Calculated properties

[r2SCANh] orthorhombic AgMoO2(AsO4) in Pca2_1, No. 29: theoretical band gap = 2.74 eV
[r2SCAN] antiperovskite Ca3SbN: hole mass in the heaviest direction = 0.32 mₑ, holes' distance to the next band at their edge = 0.00 eV, electrons' least distance to the next band, among the states near their edge = 0.00 eV, holes' least distance to the next band, among the states near their edge = 0.00 eV, distance from the electrons' edge to the other spin's = 0.00 eV, distance from the holes' edge to the other spin's = 0.00 eV
[PBEsol] tetragonal ThPd2 in I4/mmm, No. 139: logarithmic mean energy of the phonons that couple = 10.8 meV, product of λ and the phonons' mean square energy = 25 meV²
[PET-MAD, by classical dynamics at 300 K] CrB-type NbB in Cmcm, No. 63, temperature: 1200: linear thermal expansion at 300 K in dynamics under a universal potential = 6.5 10⁻⁶/K
[HSE06] trigonal Mg2AsI in P-3m1, No. 164: theoretical least direct gap = 2.93 eV
[r2SCAN] orthorhombic AlAsO4 in Cmmm, No. 65: formation energy = -2.17 eV per atom; vs measured: AlAsO4 (P3121): formation enthalpy = -1431.1 kJ/mol, or -2.4721 eV/atom (298.15 K)
[HSE06] orthorhombic Pb(SCN)Cl in Pnma, No. 62: theoretical least direct gap = 4.02 eV
[anisotropic Eliashberg theory in r2SCAN] Ti4Tc in Cmcm: superconducting temperature by anisotropic Eliashberg theory in r2SCAN = 4.9 K
[r2SCAN] orthorhombic Ca2Pd in Pnma, No. 62: density = 3.36 g/cm³, energy above competing phases = 38 meV/atom, cohesive energy = 3.26 eV/atom, states at Fermi level = 0.58 per eV per atom
[G0W0 from r2SCAN] Sr(PF6)F in P-1, start: r²SCAN: least direct gap by G0W0 from r2SCAN = 11.96 eV, excess of the least direct gap over the band gap by G0W0 from r2SCAN = 0.00 eV
[r2SCAN] K2SnO3 in Pnma: magnetic moment = 0.00 μB per atom
[r2SCAN+rVV10, at 300 K with vibrations] zinc-blende CdSe in F-43m: volume at 300 K with vibrations by r2SCAN = 28.50 Å³ per atom; vs measured: CdSe (P63mc): volume = 28.05 Å³/atom (diffraction)
[HSE06] monoclinic HgSnCl3 in C2/m, No. 12: theoretical least direct gap = 3.11 eV
[r2SCAN] orthorhombic TiBe in Cmcm, No. 63: largest atomic moment = 0.40 μB, magnetisation = 0.28 T, size of the spin polarisation at Fermi level = 2 %, lead of parallel spins over the best other order = 5.3 meV per magnetic atom
[r2SCAN+rVV10] trigonal Ge4Te3I2 in P-3m1, No. 164: magnetic moment = 0.00 μB per atom
[r2SCAN, of the electrons alone, at long wavelengths] tetragonal VBO4 in I-4, No. 82: refractive index = 1.851, birefringence = 0.011
[r2SCAN] monoclinic Li2W4O13 in C2, No. 5: static dielectric constant = 36.8
[r2SCAN] monoclinic Tl4OBr2 in P2_1/m, No. 11: volume = 29.5 Å³ per atom
[r2SCAN+rVV10] zincblende MgS: density = 2.08 g/cm³, energy above competing phases = 58 meV/atom, cohesive energy = 4.09 eV/atom; vs measured: MgS (Fm-3m): density = 2.66 g/cm³ (calculated from X-ray cell), cohesive energy = 185 kcal/mol (six-coordinate structure)
[HSE06] ZrSeS in P21/m: theoretical band gap = 1.29 eV; vs measured: ZrSeS (alloy, P-3m1): band gap = 1.32 eV (optical absorption)
[r2SCAN+D4] GaPCl8 in P-4m2: formation energy = -1.09 eV per atom
[r2SCAN, from the optical spectrum] tetragonal ScTiRh5P2 in P4/mmm, No. 123, wavelength: 350, thickness: 10: plasma energy of the free electrons = 3.44 eV
[r2SCAN] Li4FeSb2 in P4222: density-of-states mass of the electrons = 3.91 mₑ, electron mass in the lightest direction = 1.77 mₑ, electron mass in the heaviest direction = 2.10 mₑ, electrons' distance to the next band at their edge = 0.29 eV, density-of-states mass of the holes = 0.83 mₑ, hole mass in the lightest direction = 0.33 mₑ
[r2SCAN] BaPd2Si2 in P4/nmm: volume = 20.9 Å³ per atom
[r2SCAN] A15 Mo3Pt in Pm-3n, No. 223: formation energy = -0.10 eV per atom
[rev-vdW-DF2] rhombohedral Ca2AsI in R-3m, No. 166: volume = 30.3 Å³ per atom; vs measured: volume = 31.10 Å³/atom (diffraction)
[r2SCAN] triclinic CaBiHg2F7 in P1, No. 1: formation energy = -2.54 eV per atom
[r2SCAN] cubic RaBaSn2O6 in Fm-3m, No. 225: density-of-states mass of the electrons = 0.18 mₑ, electron mass in the lightest direction = 0.18 mₑ, electron mass in the heaviest direction = 0.18 mₑ, electrons' distance to the next band at their edge = 4.46 eV, density-of-states mass of the holes = 7.52 mₑ, hole mass in the lightest direction = 2.03 mₑ
[r2SCAN] Ca2PtGe3 in P6/mmm: least plasma energy over polarisations = 2.99 eV, share of sunlight that a flat surface absorbs = 52 %, plasmonic quality −ε1/ε2 at 250 nm = 0.12, reflectance at 250 nm = 38 %, transmittance of daylight through a film 10 nm thick = 25 %, contrast of the reflectance between polarisations at 250 nm = 17 points
[r2SCAN] cubic CaBi in Pm-3m, No. 221: volume = 31.0 Å³ per atom
[r2SCAN] wurtzite AlP in P6_3mc, No. 186: electronic permittivity by r2SCAN = 7.37; vs measured: AlP (F-43m): electronic permittivity = 7.54
[r2SCAN, from the optical spectrum] orthorhombic MgPtSi in Pnma, No. 62: plasma energy of the free electrons = 4.81 eV